Relaxed structures from a DFT study of Nb on Pb's site in PbTiO3 (P4mm)

They can include metastable forms and reference structures, such as a clean host or a free molecule. Learned potentials proposed many of the starting structures, and made any amorphous part.

A periodic cell (NbO36Pb11Ti12, charge +3), relaxed in r2SCAN with forces of up to 0.19 eV/Å left:
60
Lattice="7.6846 -3.8423 4.4826 3.8423 7.6846 -4.4826 -3.8423 7.6846 4.4826" pbc="T T T"
Nb 3.823 7.664 -4.048
O 3.821 5.912 -2.909
Ti 5.785 5.736 -2.291
O 1.935 9.609 -0.562
O 1.91 5.786 -0.519
O 5.692 5.783 -0.538
Pb 7.724 3.829 0.08
Pb -0.041 3.905 0.118
Pb 0.017 7.705 0.078
Pb 7.664 7.708 0.08
Pb 3.809 11.485 0.14
Pb 3.873 3.895 0.158
Pb 3.849 7.727 0.177
Pb -0.053 11.473 0.161
O 1.709 -0.027 1.583
O -0.022 1.752 1.554
O 9.791 3.839 1.564
O 7.743 5.684 1.647
O 5.851 -0.045 1.722
O 3.797 1.82 1.722
O 7.758 1.99 1.661
O 1.842 3.809 1.732
O 5.729 3.828 1.666
O 3.838 5.744 1.734
O 1.944 7.715 1.746
O 1.826 11.558 1.737
O -0.054 5.811 1.788
O 5.836 7.737 1.759
O -0.047 9.558 1.824
O 3.878 9.697 1.803
Ti 1.921 1.931 2.14
Ti 5.8 1.898 2.092
Ti 5.785 5.788 2.11
Ti 5.886 9.736 2.098
Ti 9.594 1.863 2.211
Ti 1.872 5.8 2.154
Ti 9.588 5.814 2.168
Ti 1.889 9.596 2.225
O 6.281 -2.432 3.787
O 5.838 1.896 3.843
O -2.442 6.266 3.82
O -2.465 9.042 3.834
O 6.334 10.181 3.782
O 1.849 1.85 3.889
O 5.84 5.768 3.862
O 1.927 5.866 3.912
O 1.908 9.559 3.984
Pb 3.895 3.865 4.324
Pb 3.807 7.653 4.528
Pb 0.027 7.636 4.596
O 3.858 1.934 5.916
O 1.943 3.864 5.914
O 3.876 5.758 5.937
O 5.729 3.844 5.959
O 5.785 0.009 6.245
O -0.009 5.791 6.293
O 5.799 7.673 6.314
Ti 5.664 2.041 6.61
Ti 5.672 5.639 6.64
Ti 2.056 5.668 6.575

A periodic cell (NbO36Pb11Ti12, charge +1), relaxed in r2SCAN with forces of up to 0.18 eV/Å left:
60
Lattice="7.6846 -3.8423 4.4826 3.8423 7.6846 -4.4826 -3.8423 7.6846 4.4826" pbc="T T T"
Nb 3.884 7.61 -4.041
O 3.842 5.872 -2.857
Ti 5.781 5.734 -2.297
O 1.945 9.601 -0.595
O 1.904 5.805 -0.514
O 5.73 5.753 -0.53
Pb 7.758 3.86 0.069
Pb 0.003 7.708 0.095
Pb 7.704 7.687 0.082
Pb 3.818 11.476 0.13
Pb 3.868 3.898 0.155
Pb 3.863 7.745 0.192
Pb -0.056 11.45 0.176
O -0.013 1.761 1.547
O 1.764 -0.034 1.626
O 5.805 -0.001 1.631
O 9.777 3.831 1.566
O 7.727 5.694 1.648
O 3.782 1.859 1.694
O 7.749 1.985 1.662
O 1.843 3.812 1.713
O 5.723 3.846 1.665
O 3.836 5.751 1.716
O 1.938 7.72 1.73
O 1.839 11.544 1.721
O -0.054 5.81 1.76
O 5.819 7.744 1.774
O -0.05 9.564 1.805
O 3.872 9.687 1.791
Ti 1.904 1.932 2.142
Ti 5.782 1.92 2.069
Ti 1.868 5.795 2.126
Ti 5.782 5.801 2.117
Ti 9.601 5.783 2.12
Ti 5.907 9.754 2.115
Ti 9.592 1.886 2.211
Ti 1.9 9.606 2.22
O 5.958 -2.092 3.827
O 5.818 1.865 3.829
O -2.523 8.992 3.832
O 6.387 10.232 3.802
O 1.825 1.906 3.902
O 5.821 5.778 3.882
O 1.921 5.857 3.892
O -2.352 6.186 3.863
O 1.905 9.591 3.986
Pb 3.861 3.879 4.382
Pb 3.804 7.668 4.526
Pb 7.606 0.026 4.571
Pb -0.01 7.654 4.564
O 3.866 1.922 5.932
O 5.727 3.836 5.971
O 1.92 3.888 5.953
O 3.841 5.798 5.964
O 5.788 0.002 6.207
O -0.028 5.804 6.204
O 5.795 7.684 6.314
Ti 5.678 2.016 6.613
Ti 5.637 5.636 6.634
Ti 1.964 5.745 6.551

A periodic cell (NbO36Pb11Ti12, charge +1, atomic moments summing to 1.7 μB), relaxed in r2SCAN with forces of up to 0.19 eV/Å left:
60
Lattice="7.6846 -3.8423 4.4826 3.8423 7.6846 -4.4826 -3.8423 7.6846 4.4826" pbc="T T T"
Nb 3.833 7.679 -4.088
O 3.825 5.89 -2.879
Ti 5.764 5.765 -2.305
O 1.436 1.433 -0.624
O 1.937 9.61 -0.564
O 1.913 5.812 -0.526
O 5.7 5.797 -0.542
Pb 7.756 3.846 0.079
Pb -0.05 3.886 0.121
Pb 0.006 7.717 0.1
Pb 7.67 7.718 0.096
Pb 3.817 11.503 0.148
Pb 3.878 3.9 0.152
Pb 3.851 7.742 0.171
Pb -0.052 11.513 0.167
O 1.775 -0.011 1.598
O -0.019 1.801 1.581
O 7.745 1.989 1.649
O 9.732 3.854 1.588
O 7.732 5.714 1.64
O 5.834 -0.021 1.705
O 3.803 1.858 1.69
O 1.857 3.822 1.704
O 5.73 3.848 1.66
O 3.839 5.755 1.714
O 1.94 7.722 1.735
O 5.821 7.739 1.746
O 1.838 11.567 1.718
O -0.046 5.813 1.769
O -0.038 9.577 1.812
O 3.866 9.698 1.785
Ti 1.909 1.928 2.126
Ti 5.793 1.914 2.082
Ti 1.88 5.802 2.139
Ti 5.786 5.796 2.109
Ti 5.874 9.733 2.109
Ti 9.603 1.907 2.197
Ti 9.6 5.799 2.157
Ti 1.895 9.612 2.217
O 6.196 -2.337 3.818
O 5.822 1.911 3.839
O 6.266 10.119 3.821
O 1.864 1.872 3.884
O 5.829 5.779 3.867
O 1.93 5.852 3.902
O -2.367 6.204 3.853
O 1.913 9.588 3.982
Pb 3.887 3.873 4.372
Pb 3.806 7.665 4.547
Pb -0.009 7.651 4.592
O 3.859 1.933 5.94
O 1.937 3.87 5.937
O 5.735 3.853 5.981
O 3.868 5.78 5.957
O 5.784 0.012 6.222
O -0.012 5.791 6.26
O 5.792 7.697 6.289
Ti 5.676 2.033 6.613
Ti 2.025 5.696 6.575
Ti 5.678 5.668 6.635

A periodic cell (NbO36Pb11Ti12, charge +2, atomic moments summing to 0.8 μB), relaxed in r2SCAN with forces of up to 0.31 eV/Å left:
60
Lattice="7.6846 -3.8423 4.4826 3.8423 7.6846 -4.4826 -3.8423 7.6846 4.4826" pbc="T T T"
Nb 3.826 7.677 -4.093
O 3.817 5.888 -2.887
Ti 5.766 5.754 -2.301
O 1.454 1.452 -0.628
O 1.933 9.602 -0.572
O 1.917 5.812 -0.535
O 5.68 5.795 -0.548
Pb 7.738 3.838 0.073
Pb -0.049 3.883 0.119
Pb 3.875 3.899 0.15
Pb -0.002 7.713 0.09
Pb 7.66 7.719 0.088
Pb 3.811 11.49 0.14
Pb 3.84 7.736 0.169
Pb -0.057 11.508 0.156
O 1.761 -0.018 1.597
O -0.027 1.794 1.576
O 9.73 3.849 1.582
O 7.722 5.706 1.641
O 5.835 -0.034 1.719
O 3.797 1.846 1.701
O 7.735 1.985 1.654
O 1.848 3.824 1.707
O 5.724 3.84 1.667
O 3.833 5.753 1.714
O 1.939 7.722 1.731
O 1.827 11.56 1.717
O -0.054 5.818 1.779
O 5.82 7.738 1.752
O -0.046 9.566 1.817
O 3.866 9.701 1.79
Ti 1.907 1.929 2.125
Ti 5.786 1.908 2.084
Ti 1.871 5.803 2.139
Ti 5.776 5.794 2.107
Ti 5.858 9.724 2.104
Ti 9.593 1.896 2.193
Ti 9.587 5.801 2.156
Ti 1.887 9.607 2.214
O 6.194 -2.342 3.808
O 5.814 1.91 3.836
O -2.37 6.196 3.837
O 6.235 10.091 3.81
O 1.849 1.873 3.878
O 1.923 5.843 3.894
O 5.818 5.773 3.859
O 1.904 9.58 3.971
Pb 3.877 3.869 4.346
Pb 3.794 7.66 4.543
Pb -0.003 7.651 4.597
O 3.848 1.939 5.936
O 1.939 3.866 5.934
O 5.72 3.851 5.978
O 3.863 5.765 5.956
O 5.771 0.013 6.223
O -0.011 5.786 6.271
O 5.781 7.685 6.29
Ti 5.67 2.032 6.607
Ti 2.022 5.689 6.577
Ti 5.677 5.667 6.637

A periodic cell (NbO36Pb11Ti12, charge +3), relaxed in r2SCAN with forces of up to 0.21 eV/Å left:
60
Lattice="7.6846 -3.8423 4.4826 3.8423 7.6846 -4.4826 -3.8423 7.6846 4.4826" pbc="T T T"
Nb 3.855 7.632 -4.002
O 3.831 5.898 -2.896
Ti 5.789 5.723 -2.296
O 1.933 9.62 -0.603
O 1.901 5.802 -0.524
O 5.71 5.769 -0.541
Pb 3.869 3.906 0.138
Pb 7.735 3.853 0.055
Pb 0.008 7.715 0.067
Pb 7.67 7.712 0.057
Pb 3.814 11.473 0.115
Pb 3.856 7.752 0.179
Pb -0.066 11.443 0.16
O -0.016 1.743 1.532
O 9.798 3.838 1.547
O 1.718 -0.037 1.593
O 7.734 5.683 1.638
O 5.827 -0.019 1.661
O 3.782 1.835 1.698
O 7.753 1.991 1.653
O 1.836 3.818 1.717
O 5.719 3.838 1.658
O 3.838 5.751 1.717
O 1.944 7.723 1.726
O 1.828 11.551 1.726
O -0.06 5.819 1.767
O 5.834 7.749 1.764
O -0.055 9.558 1.813
O 3.881 9.703 1.799
Ti 1.916 1.95 2.132
Ti 5.79 1.921 2.069
Ti 1.864 5.807 2.125
Ti 5.779 5.807 2.107
Ti 9.581 5.818 2.124
Ti 5.909 9.769 2.093
Ti 9.581 1.858 2.211
Ti 1.887 9.6 2.22
O 6.074 -2.217 3.806
O 5.831 1.883 3.821
O -2.388 6.211 3.828
O -2.549 8.975 3.812
O 6.393 10.256 3.768
O 1.835 1.888 3.882
O 5.83 5.776 3.86
O 1.92 5.878 3.884
O 1.899 9.564 3.977
Pb 3.873 3.884 4.326
Pb 3.794 7.659 4.505
Pb 7.615 0.063 4.555
Pb 0.011 7.649 4.56
O 3.859 1.941 5.908
O 1.939 3.882 5.92
O 3.858 5.776 5.939
O 5.719 3.845 5.952
O 5.783 0.014 6.208
O -0.021 5.8 6.246
O 5.794 7.672 6.331
Ti 5.673 2.034 6.604
Ti 5.63 5.628 6.634
Ti 1.992 5.726 6.559

A periodic cell (NbO36Pb11Ti12, charge +3), relaxed in r2SCAN with forces of up to 0.21 eV/Å left:
60
Lattice="7.6846 -3.8423 4.4826 3.8423 7.6846 -4.4826 -3.8423 7.6846 4.4826" pbc="T T T"
Nb 3.777 7.69 -3.967
O 3.821 5.895 -2.934
Ti 5.795 5.7 -2.35
O 5.697 5.757 -0.596
O 1.911 9.622 -0.558
O 1.939 5.75 -0.531
Pb 7.659 7.68 0.049
Pb -0.021 3.848 0.058
Pb 7.688 3.812 0.064
Pb 3.902 3.864 0.12
Pb 0.033 7.66 0.068
Pb 3.812 11.459 0.111
Pb 3.883 7.718 0.195
Pb -0.03 11.419 0.159
O 1.711 -0.055 1.545
O -0.026 1.74 1.583
O 7.774 1.954 1.637
O 5.744 3.798 1.64
O 9.773 3.837 1.598
O 5.874 -0.087 1.692
O 3.816 1.777 1.696
O 1.876 3.759 1.698
O -0.002 5.746 1.687
O 3.855 5.712 1.713
O 7.73 5.663 1.651
O 1.952 7.677 1.738
O 1.834 11.513 1.729
O 5.84 7.703 1.774
O -0.043 9.514 1.848
O 3.904 9.66 1.827
Ti 1.958 1.896 2.127
Ti 5.808 1.855 2.057
Ti 1.906 5.749 2.128
Ti 5.789 5.763 2.125
Ti 5.936 9.73 2.116
Ti 9.6 1.81 2.203
Ti 9.566 5.792 2.169
Ti 1.91 9.557 2.227
O 6.219 -2.385 3.806
O 5.845 1.849 3.807
O -2.071 5.884 3.847
O -2.55 8.912 3.818
O 6.443 10.245 3.782
O 1.913 1.796 3.876
O 5.839 5.718 3.876
O 1.915 5.812 3.884
O 1.94 9.54 3.986
Pb 3.923 3.798 4.337
Pb 0.031 7.563 4.541
Pb 3.836 7.603 4.528
O 3.886 1.882 5.941
O 1.966 3.826 5.921
O 3.883 5.707 5.936
O 5.757 3.776 5.977
O 5.809 -0.049 6.157
O 0.007 5.758 6.254
O 5.795 7.627 6.334
Ti 5.757 1.911 6.589
Ti 5.666 5.548 6.64
Ti 2.046 5.647 6.569

A periodic cell (NbO69Pb22Ti23, charge +3), relaxed in r2SCAN:
115
Lattice="-11.5269 3.8423 0 0 -11.5269 4.4826 -3.8423 7.6846 8.9651" pbc="T T T"
Nb -11.521 3.837 0.429
O -9.795 3.839 1.549
O -1.718 0 1.564
O -11.522 2.105 1.567
O -3.8 -1.829 1.701
O -9.665 0.047 1.688
O -5.812 0.014 1.668
O -3.786 1.84 1.682
O -7.726 2.008 1.658
Ti -5.77 -1.91 2.13
Ti -9.572 1.905 2.148
Ti -5.766 1.928 2.102
Ti -1.926 1.945 2.143
Ti -9.628 -1.956 2.152
Ti -1.937 -1.944 2.166
O -10.142 -6.315 3.794
O -5.712 -5.817 3.933
O -1.884 -5.763 3.917
O -9.619 -1.913 3.906
O -5.797 -1.931 3.889
O -1.89 -1.892 3.913
O -1.882 1.933 3.892
O -9.595 1.962 3.894
O -5.775 1.959 3.855
O -9.597 5.75 3.878
Pb -7.684 -7.703 4.502
Pb -11.5 -3.824 4.514
Pb -3.865 -7.633 4.564
Pb -7.626 -3.771 4.565
Pb -3.815 -3.829 4.602
Pb -11.493 0.025 4.604
Pb -3.842 0.029 4.636
Pb -7.671 0.055 4.609
Pb -3.849 3.82 4.58
Pb -11.495 3.891 4.649
Pb -7.634 3.902 4.685
O -11.516 -5.95 6.033
O -5.715 -7.708 6.087
O -1.831 -7.743 6.115
O -7.728 -5.865 6.107
O -9.647 -3.892 6.13
O -5.786 -3.864 6.142
O -7.696 -1.96 6.123
O -11.496 -1.924 6.124
O -3.816 -5.799 6.151
O -1.902 -3.841 6.187
O -3.844 -1.927 6.192
O -9.579 0.018 6.218
O -5.782 0.02 6.184
O -11.491 1.944 6.203
O -3.845 1.918 6.208
O -7.664 1.963 6.215
O -13.446 3.866 6.19
O -9.58 3.88 6.245
O -11.524 5.79 6.242
O -5.71 3.907 6.305
O -7.628 5.83 6.33
O -13.491 7.737 6.299
Ti -5.77 -5.789 6.561
Ti -1.876 -5.769 6.581
Ti -9.575 -5.738 6.613
Ti -9.601 -1.905 6.613
Ti -5.769 -1.896 6.61
Ti -13.414 1.95 6.622
Ti -5.641 5.885 6.609
Ti -9.582 1.947 6.676
Ti -5.756 1.961 6.69
Ti -13.444 5.791 6.679
Ti -9.582 5.782 6.707
O -5.804 -5.819 8.31
O -13.384 -1.968 8.331
O -5.202 6.317 8.299
O -13.959 10.117 8.295
O -9.596 -1.938 8.374
O -5.817 -1.892 8.361
O -5.763 1.918 8.45
O -13.4 1.965 8.378
O -9.566 1.966 8.445
O -13.452 5.749 8.443
O -9.64 5.816 8.472
Pb -3.831 -3.852 8.813
Pb -3.847 0.011 9.04
Pb -7.678 7.689 9.027
Pb -7.716 -3.836 9.078
Pb -11.477 -0.027 9.068
Pb -11.577 3.785 9.14
Pb -7.745 3.757 9.106
Pb -3.832 3.827 9.051
Pb -11.502 7.61 9.069
Pb -11.55 -3.795 9.169
Pb -7.641 -0.056 9.151
O -3.835 -5.727 10.414
O -5.716 -3.848 10.413
O -3.841 -1.955 10.418
O -13.469 -0.008 10.409
O -3.84 1.93 10.645
O -9.623 -3.83 10.706
O -9.554 -0.014 10.703
O -7.657 1.95 10.679
O -9.586 3.844 10.687
O -5.692 3.893 10.663
O -11.549 5.782 10.665
O -7.63 -1.982 10.781
O -11.56 -1.867 10.786
O -5.72 -0.05 10.784
O -11.558 1.874 10.794
O -13.487 3.787 10.783
Ti -5.652 -2.035 11.078
Ti -13.545 -1.821 11.079
Ti -13.558 1.796 11.066
Ti -9.619 1.898 11.139
Ti -5.74 1.893 11.125
Ti -9.588 -1.932 11.176
O -5.244 -2.445 12.776
O -9.59 -1.934 12.934

A periodic cell (NbO69Pb22Ti23, charge +2, atomic moments summing to 0.8 μB), relaxed in r2SCAN:
115
Lattice="-11.5269 3.8423 0 0 -11.5269 4.4826 -3.8423 7.6846 8.9651" pbc="T T T"
Nb -11.525 3.84 0.41
O -1.774 0.004 1.593
O -11.525 2.066 1.598
O -9.748 3.842 1.582
O -3.809 -1.852 1.695
O -9.657 0.04 1.692
O -5.803 0.012 1.684
O -3.795 1.865 1.68
O -7.715 1.99 1.671
Ti -5.764 -1.908 2.134
Ti -5.761 1.929 2.109
Ti -1.916 1.939 2.148
Ti -9.624 -1.943 2.162
Ti -1.926 -1.93 2.165
Ti -9.586 1.92 2.155
O -10.061 -6.227 3.845
O -5.716 -5.795 3.935
O -1.9 -5.744 3.92
O -9.61 -1.897 3.914
O -5.786 -1.928 3.891
O -1.897 -1.892 3.915
O -1.89 1.934 3.901
O -9.597 1.956 3.906
O -5.768 1.959 3.864
O -9.597 5.754 3.892
Pb -7.711 -7.7 4.533
Pb -11.512 -3.845 4.541
Pb -3.863 -7.642 4.579
Pb -7.641 -3.779 4.584
Pb -3.818 -3.824 4.602
Pb -11.497 0.023 4.612
Pb -3.842 0.03 4.63
Pb -7.672 0.05 4.606
Pb -3.84 3.828 4.592
Pb -11.502 3.886 4.632
Pb -7.64 3.901 4.677
O -5.721 -7.699 6.111
O -1.851 -7.724 6.128
O -11.518 -5.907 6.068
O -7.719 -5.837 6.118
O -9.642 -3.879 6.141
O -5.782 -3.853 6.147
O -11.502 -1.914 6.143
O -7.693 -1.947 6.133
O -3.823 -5.787 6.155
O -1.906 -3.834 6.181
O -3.843 -1.92 6.189
O -9.581 0.017 6.211
O -5.777 0.019 6.183
O -11.497 1.943 6.201
O -3.843 1.92 6.21
O -7.667 1.959 6.21
O -13.448 3.863 6.189
O -9.582 3.876 6.237
O -11.527 5.787 6.233
O -5.719 3.896 6.292
O -7.641 5.825 6.316
O -13.481 7.728 6.292
Ti -9.589 -5.751 6.622
Ti -5.772 -5.782 6.571
Ti -1.884 -5.764 6.586
Ti -9.605 -1.909 6.618
Ti -5.767 -1.895 6.61
Ti -1.893 -1.893 6.623
Ti -5.656 5.871 6.625
Ti -9.587 1.944 6.672
Ti -5.756 1.953 6.685
Ti -13.445 5.785 6.681
Ti -9.592 5.781 6.705
O -5.799 -5.806 8.321
O -13.395 -1.957 8.338
O -5.299 6.229 8.34
O -13.891 10.047 8.336
O -9.602 -1.934 8.378
O -5.804 -1.893 8.362
O -5.769 1.905 8.443
O -13.405 1.955 8.377
O -9.576 1.958 8.437
O -13.443 5.742 8.441
O -9.643 5.793 8.465
Pb -3.832 -3.846 8.855
Pb -7.712 -3.836 9.082
Pb -7.647 -0.051 9.147
Pb -11.488 -0.02 9.079
Pb -3.842 0.013 9.063
Pb -11.574 3.793 9.141
Pb -7.735 3.772 9.113
Pb -3.84 3.852 9.074
Pb -11.5 7.621 9.094
Pb -7.648 7.689 9.051
Pb -11.552 -3.8 9.165
O -5.727 -3.844 10.447
O -3.837 -5.733 10.45
O -3.839 -1.948 10.456
O -13.469 -0.005 10.453
O -9.624 -3.831 10.705
O -9.565 -0.011 10.699
O -7.664 1.944 10.678
O -3.841 1.926 10.663
O -9.588 3.841 10.683
O -5.71 3.882 10.671
O -11.543 5.774 10.668
O -7.643 -1.97 10.774
O -11.561 -1.877 10.777
O -5.728 -0.043 10.766
O -11.556 1.878 10.787
O -13.477 3.799 10.777
Ti -5.666 -2.021 11.094
Ti -13.539 -1.829 11.103
Ti -13.543 1.815 11.097
Ti -9.617 1.903 11.143
Ti -5.744 1.902 11.13
Ti -9.596 -1.929 11.178
O -5.321 -2.371 12.812
O -9.594 -1.928 12.93

A periodic cell (NbO36Pb11Ti12, charge +3), relaxed in r2SCAN with forces of up to 0.20 eV/Å left:
60
Lattice="7.6846 -3.8423 4.4826 3.8423 7.6846 -4.4826 -3.8423 7.6846 4.4826" pbc="T T T"
Nb 3.885 7.623 -3.939
O 3.844 5.894 -2.848
Ti 5.807 5.719 -2.264
O 1.95 9.617 -0.569
O 1.911 5.814 -0.48
O 5.742 5.761 -0.509
Pb -0.073 3.901 0.102
Pb 7.732 3.865 0.093
Pb 0.014 7.723 0.105
Pb 7.694 7.714 0.089
Pb 3.825 11.475 0.142
Pb 3.882 3.919 0.178
Pb 3.874 7.768 0.227
Pb -0.056 11.439 0.206
O 1.741 -0.038 1.648
O -0.003 1.747 1.56
O 9.816 3.844 1.578
O 5.826 -0.002 1.664
O 3.786 1.845 1.728
O 7.76 2 1.697
O 5.732 3.846 1.691
O 7.742 5.687 1.688
O 1.844 3.826 1.756
O -0.051 5.833 1.797
O 3.847 5.761 1.756
O 1.949 7.731 1.761
O 5.844 7.757 1.819
O 3.894 9.704 1.839
O 1.842 11.548 1.756
O -0.053 9.565 1.861
Ti 5.797 1.932 2.097
Ti 5.789 5.823 2.146
Ti 5.928 9.789 2.137
Ti 1.93 1.965 2.172
Ti 1.873 5.81 2.158
Ti 9.593 5.818 2.159
Ti 9.585 1.866 2.254
Ti 1.898 9.605 2.256
O 5.968 -2.074 3.841
O 5.832 1.873 3.849
O -2.567 8.946 3.845
O 6.449 10.303 3.803
O 1.847 1.901 3.921
O 5.829 5.786 3.902
O 1.923 5.881 3.916
O -2.342 6.181 3.876
O 1.911 9.589 4.012
Pb 3.877 3.895 4.366
Pb 3.814 7.671 4.544
Pb 0.024 7.662 4.573
O 3.868 1.947 5.95
O 5.723 3.848 5.988
O 1.946 3.892 5.965
O 3.859 5.791 5.981
O 5.798 0.019 6.245
O -0.019 5.81 6.244
O 5.798 7.681 6.378
Ti 5.688 2.027 6.642
Ti 1.973 5.759 6.581
Ti 5.627 5.621 6.672

A periodic cell (NbO69Pb22Ti23, charge +3), relaxed in r2SCAN:
115
Lattice="-11.5269 3.8423 0 0 -11.5269 4.4826 -3.8423 7.6846 8.9651" pbc="T T T"
Nb -11.477 3.782 0.508
O -1.718 -0.012 1.559
O -11.505 2.086 1.622
O -9.771 3.808 1.598
O -3.812 -1.833 1.717
O -9.664 0.03 1.721
O -5.818 0.013 1.685
O -3.802 1.833 1.693
O -7.716 1.989 1.688
Ti -5.783 -1.908 2.143
Ti -5.765 1.926 2.136
Ti -1.937 1.941 2.115
Ti -9.637 -1.973 2.179
Ti -1.961 -1.941 2.186
Ti -9.551 1.873 2.197
O -5.735 -5.818 3.944
O -1.9 -5.78 3.905
O -9.629 -1.915 3.932
O -5.81 -1.937 3.903
O -1.913 -1.89 3.93
O -9.581 1.938 3.942
O -1.884 1.921 3.864
O -5.773 1.962 3.888
O -9.608 5.751 3.899
Pb -7.666 -7.731 4.522
Pb -11.547 -3.829 4.51
Pb -3.853 -7.653 4.555
Pb -7.636 -3.774 4.578
Pb -3.836 -3.834 4.611
Pb -11.503 0.019 4.615
Pb -3.856 0.032 4.648
Pb -7.677 0.053 4.633
Pb -3.857 3.83 4.596
Pb -11.51 3.892 4.666
Pb -7.626 3.919 4.721
O -11.515 -5.978 6.031
O -5.727 -7.717 6.103
O -1.837 -7.739 6.126
O -7.738 -5.867 6.118
O -9.666 -3.905 6.149
O -5.795 -3.869 6.148
O -7.708 -1.965 6.138
O -11.513 -1.924 6.127
O -3.826 -5.802 6.16
O -1.914 -3.843 6.194
O -3.856 -1.931 6.198
O -9.59 0.014 6.234
O -5.787 0.022 6.205
O -11.508 1.943 6.213
O -3.849 1.922 6.218
O -7.669 1.966 6.241
O -13.46 3.865 6.203
O -11.537 5.787 6.246
O -9.59 3.883 6.254
O -5.713 3.923 6.332
O -13.495 7.73 6.295
O -7.63 5.832 6.369
Ti -5.772 -5.794 6.57
Ti -1.892 -5.766 6.596
Ti -9.576 -5.741 6.635
Ti -9.622 -1.913 6.618
Ti -5.78 -1.894 6.618
Ti -1.905 -1.899 6.628
Ti -5.623 5.926 6.643
Ti -9.598 1.949 6.677
Ti -5.76 1.978 6.702
Ti -13.451 5.784 6.691
Ti -9.587 5.784 6.719
O -5.802 -5.813 8.32
O -13.394 -1.969 8.344
O -5.11 6.409 8.312
O -13.874 10.018 8.335
O -9.626 -1.946 8.378
O -5.824 -1.897 8.368
O -13.425 1.952 8.385
O -9.588 1.975 8.448
O -5.762 1.934 8.462
O -13.465 5.758 8.456
O -9.661 5.818 8.482
Pb -3.864 -3.839 8.843
Pb -3.863 0.007 9.048
Pb -7.695 7.717 9.023
Pb -7.722 -3.838 9.078
Pb -11.51 -0.014 9.071
Pb -7.685 -0.022 9.111
Pb -7.774 3.764 9.11
Pb -3.815 3.804 9.067
Pb -11.506 7.602 9.084
Pb -11.559 -3.815 9.154
Pb -11.604 3.77 9.171
O -3.842 -5.724 10.438
O -13.487 -0.013 10.431
O -5.741 -3.832 10.45
O -3.872 -1.942 10.456
O -9.636 -3.832 10.705
O -7.679 -1.959 10.711
O -9.576 -0.005 10.695
O -5.758 -0.015 10.719
O -3.85 1.93 10.655
O -7.682 1.963 10.677
O -9.607 3.846 10.695
O -5.704 3.904 10.668
O -11.561 5.775 10.683
O -11.57 -1.869 10.773
O -11.59 1.871 10.818
O -13.503 3.775 10.821
Ti -5.742 -1.961 11.072
Ti -13.532 -1.848 11.096
Ti -13.615 1.766 11.097
Ti -9.65 1.899 11.15
Ti -5.763 1.914 11.11
Ti -9.617 -1.929 11.152
O -5.549 -2.162 12.813
O -14.09 1.263 12.772
O -9.591 -1.935 12.914

A periodic cell (NbO36Pb11Ti12, charge +3), relaxed in r2SCAN with forces of up to 0.16 eV/Å left:
60
Lattice="7.6846 -3.8423 4.4826 3.8423 7.6846 -4.4826 -3.8423 7.6846 4.4826" pbc="T T T"
Nb 3.83 7.984 -3.846
O 3.826 6.098 -3.096
Ti 5.791 5.766 -2.423
O 1.973 5.834 -0.674
O 5.604 5.806 -0.675
O 1.37 1.41 -0.594
O 1.82 9.671 -0.521
Pb 7.667 3.817 0.005
Pb -0.004 3.995 0.047
Pb 3.907 3.935 0.071
Pb -0.005 7.705 0.086
Pb 3.819 7.709 0.145
Pb 7.617 7.753 0.099
Pb 3.821 11.542 0.109
O 1.767 0.09 1.584
O 7.735 2.034 1.644
O 5.732 3.861 1.639
O 9.746 3.966 1.58
O 3.858 1.875 1.72
O 1.878 3.834 1.704
O 0.003 5.782 1.654
O 3.818 5.762 1.69
O 7.678 5.765 1.681
O 1.921 7.713 1.735
O 5.753 7.706 1.692
O 3.817 9.696 1.714
O 1.783 11.59 1.702
O 5.858 -0.031 1.76
O -0.003 1.832 1.754
O -0.07 9.572 1.846
Ti 5.803 1.903 2.098
Ti 9.594 1.901 2.056
Ti 5.74 5.768 2.138
Ti 5.765 9.645 2.13
Ti 2.045 2.007 2.184
Ti 1.903 5.8 2.159
Ti 9.479 5.867 2.211
Ti 1.875 9.62 2.17
O 6.356 -2.425 3.852
O 1.992 1.894 3.931
O 5.834 1.919 3.856
O 1.877 5.823 3.916
O 5.799 5.784 3.891
O -1.899 5.853 3.904
O 1.957 9.638 3.934
O 5.781 9.73 3.881
Pb 3.886 3.802 4.474
Pb 3.85 7.683 4.52
Pb 0.078 7.623 4.566
Pb 7.61 7.669 4.56
O 1.936 3.866 6.033
O 3.878 5.767 5.985
O 3.857 1.9 6.129
O 5.748 3.827 6.064
O 5.82 -0.003 6.165
O 0.009 5.815 6.286
O 5.802 7.703 6.266
Ti 5.748 1.948 6.639
Ti 2.078 5.666 6.614
Ti 5.685 5.628 6.658

A periodic cell (NbO36Pb11Ti12, charge +3), relaxed in HSE06 with forces of up to 0.15 eV/Å left:
60
Lattice="7.6846 -3.8423 4.4826 3.8423 7.6846 -4.4826 -3.8423 7.6846 4.4826" pbc="T T T"
Nb 3.822 7.662 -3.988
O 3.822 5.919 -2.916
Ti 5.797 5.723 -2.3
O 1.908 5.797 -0.572
O 5.698 5.777 -0.585
O 1.931 9.601 -0.61
Pb 7.709 3.83 0.092
Pb -0.047 3.914 0.145
Pb 0.011 7.708 0.119
Pb 7.658 7.72 0.115
Pb 3.88 3.905 0.175
Pb 3.855 7.736 0.218
Pb -0.053 11.463 0.186
Pb 3.83 11.469 0.175
O -0.021 1.741 1.546
O 1.698 -0.029 1.576
O 5.731 3.829 1.649
O 9.802 3.839 1.554
O 7.739 5.68 1.648
O 5.849 -0.044 1.713
O 3.794 1.822 1.702
O 7.751 1.992 1.66
O 1.842 3.814 1.714
O 3.84 5.748 1.718
O 1.947 7.715 1.743
O 1.823 11.553 1.733
O -0.051 5.814 1.784
O 5.842 7.737 1.759
O -0.048 9.557 1.821
O 3.885 9.698 1.803
Ti 1.93 1.944 2.121
Ti 5.793 1.899 2.093
Ti 5.781 5.79 2.119
Ti 5.891 9.738 2.128
Ti 9.581 1.857 2.197
Ti 1.875 5.804 2.16
Ti 9.577 5.822 2.157
Ti 1.89 9.59 2.231
O 6.26 -2.404 3.776
O 1.864 1.868 3.833
O 5.824 1.905 3.804
O 5.828 5.76 3.83
O -2.42 6.245 3.808
O -2.447 9.058 3.823
O 6.321 10.161 3.777
O 1.931 5.848 3.876
O 1.909 9.562 3.949
Pb 3.89 3.864 4.36
Pb 0.04 7.634 4.622
Pb 3.81 7.644 4.569
O 3.858 1.937 5.937
O 1.953 3.861 5.937
O 5.724 3.843 5.978
O 3.875 5.756 5.958
O 5.782 0.007 6.238
O -0.01 5.785 6.281
O 5.791 7.675 6.305
Ti 5.663 2.047 6.629
Ti 2.059 5.665 6.597
Ti 5.669 5.631 6.661
